First-principles data

BaO6SrTi2 (space group P4/mmm), (100) in-plane biaxial strain of -1.2% by revPBE -> volume 12.6 Å³ per atom
CuO (space group P42/mmc), (001) in-plane biaxial strain of +1.5% by GGA-PBE -> volume 11.4 Å³ per atom [measured: unstrained CuO (C2/c): volume = 10.13 Å³/atom (diffraction)]
RbO (space group Fm-3m) by MACE-MPA-0 (machine-learned potential) -> volume 26.6 Å³ per atom
As2PbS4 (space group Pnma), (010) in-plane biaxial strain of -0.75% by PET-OMat-S (machine-learned potential) -> volume 23.5 Å³ per atom [measured: unstrained As2PbS4 (Pnma): volume = 23.16 Å³/atom (diffraction)]